* gamma-N<sub>4</sub>Si<sub>3</sub> in Fd-3m, #227: PBE0 Debye temperature (Θ<sub>D</sub>) 1337 K; vs observed: N4Si3 (phase not stated): Debye temperature = 1248 K
* nickel sulfide Ni<sub>3</sub>S<sub>2</sub> in R32, #155: r2SCANh Debye temperature (Θ<sub>D</sub>) 465 K
* sodium iodide NaI in Fm-3m, #225: PBE0 Debye temperature (Θ<sub>D</sub>) 160 K; vs observed: Debye temperature = 164 K (calorimetric, near 0 K, from T^3 law)
* In4Se3 in Pnnm: PBE0 Debye temperature (Θ<sub>D</sub>) 177 K; vs observed: Debye temperature = 198 K (from elastic constants, ultrasonic pulse-echo)
* barium iron selenide BaFe<sub>2</sub>Se<sub>3</sub> in Pnma, #62: r2SCANh Debye temperature (Θ<sub>D</sub>) 204 K; vs observed: Debye temperature = 183 K (polycrystal, calorimetric, T^3 term of a T^3 + T^5 fit to low-temperature heat capacity)
* La2O2(SO4) in C2/c: r2SCANh Debye temperature (Θ<sub>D</sub>) 389 K; vs observed: Debye temperature = 360 K (powder, calorimetric, common value for Y, La and Eu compounds, +/-50 K, heat-pulse calorimetry)
* Yb in Fm-3m, #225: HSE06+D3 Debye temperature (Θ<sub>D</sub>) 128 K; vs observed: Yb (phase not stated): Debye temperature = 120 K (low temperature limit)
* PbF2 in Fm-3m: r2SCANh Debye temperature (Θ<sub>D</sub>) 233 K; vs observed: Debye temperature = 218.8 K (fluorite, single crystal, 298 K, from elastic constants, from Hill average velocities, resonance)
* spinel Cr<sub>2</sub>HgSe<sub>4</sub>: hybrid DFT (HSE06) Debye temperature (Θ<sub>D</sub>) 253 K; vs observed: Debye temperature = 540 K (spinel, high temperature range)
* ytterbium boride YbB<sub>6</sub> in Pm-3m, #221: hybrid DFT (HSE06) Debye temperature (Θ<sub>D</sub>) 632 K; vs observed: Debye temperature = 450 K (diffraction, x-ray)
* zhangpeishanite (BaClF): hybrid DFT (HSE06) Debye temperature (Θ<sub>D</sub>) 241 K
* rutile MnF2 in P42/mnm: r2SCAN0 Debye temperature (Θ<sub>D</sub>) 403 K; vs observed: Debye temperature = 392.4 K (rutile, 293 K, from elastic constants, Hill average of single-crystal constants, pulse ultrasonic)